Calculated properties

I₆Pb₂Sn (C2/m) was studied in r²SCAN+rVV10, where its energy of formation equals -0.94 eV per atom.
Na3TaS4 (I-42m) was studied in DFT-r2SCAN, where its energy of formation equals -1.33 eV per atom.
Cs₅F₄H (C2/m) was studied in r²SCAN+D3(BJ)-ATM+SOC (remark: doubtful: it includes the strain energy of another functional's geometry), where its energy of formation equals -2.38 eV per atom.
CdPbSr₂Te₄ (P2/m) was studied in DFT-PBEsol, where its energy of formation equals -0.97 eV per atom.
AlC₂MoTi₂ (P6₃mc) was studied in PET-OMat-S (machine-learned potential), where its energy of formation equals -0.67 eV per atom.
Within OFR2, BCaRu₂Zn₂ (P4/mmm) is found to have an energy of formation of -0.24 eV per atom.
AlCaNiSi₂ (I4̄m2) was studied in LAK, where its energy of formation equals -0.44 eV per atom.
Within DFT-PBEsol, AgAlCs₂F₆ (Fm3̄m) is found to have an energy of formation of -2.80 eV per atom.
InGaSSe (Pmn21) was studied in PET-MAD-S 1.6 (machine-learned potential) (remark: doubtful: it relaxed to a cell whose proportions differ from the given one's by over 8%), where its energy of formation equals -0.65 eV per atom.
Within PET-OMat-S+D3(BJ) (machine-learned potential), AsBa₂ISe₂Sr₂ (P2/m) is found to have an energy of formation of -1.76 eV per atom.
GaLaNPd (P4/nmm) was studied in DFT-PBEsol, where its energy of formation equals -1.00 eV per atom.
Mn4Pd3Fe (P4/mmm) was studied in DFT-PBEsol, where its energy of formation equals 0.01 eV per atom.
Within DFT-r2SCAN, 2H-vanadium ditelluride (remark: doubtful: it includes the strain energy of another functional's geometry) is found to have an energy of formation of -0.41 eV per atom.
PbHg3S2Te2 (R3m) was studied in DFT (LDA), where its energy of formation equals -0.13 eV per atom.
Within optB88-vdW, MoNi₂ (Cmcm) is found to have an energy of formation of -0.11 eV per atom.
KAlC2O6 (R-3) was studied in AM05 (remark: doubtful: it includes the strain energy of another functional's geometry), where its energy of formation equals -1.93 eV per atom.
Within r²SCAN+SOC, AgAl₆Au₃Sr₂ (P6̄m2) (remark: doubtful: it includes the strain energy of another functional's geometry) is found to have an energy of formation of -0.53 eV per atom.
Within DFT-r2SCAN, wurtzite GaP (P63mc) is found to have an energy of formation of -0.51 eV per atom. In experiments on GaP (F-43m), the formation enthalpy is -100 kJ/mol, or -0.53 eV/atom (298 K, thermochemical tables).
C₄TaZr₃ (Cmmm) was studied in r²SCAN+SOC, where its energy of formation equals -1.02 eV per atom.
Te₄Ti₃ (R3̄m) was studied in r²SCAN+rVV10, where its energy of formation equals -0.69 eV per atom.
Within DFT-HSE06, Al₃CuNiPt (Amm2) is found to have an energy of formation of -0.59 eV per atom.
HfAuCuIn (F-43m) was studied in mBEEF, where its energy of formation equals -0.38 eV per atom.
Within PET-OMAD-S (machine-learned potential), ordered Cd₀.₇₅Mg₀.₂₅S₀.₂₅Te₀.₇₅ (R3m) is found to have an energy of formation of -0.52 eV per atom.
NiSnTe₂ (R3̄m) was studied in DFT-HSE06 (remark: doubtful: it includes the strain energy of another functional's geometry), where its energy of formation equals -0.12 eV per atom.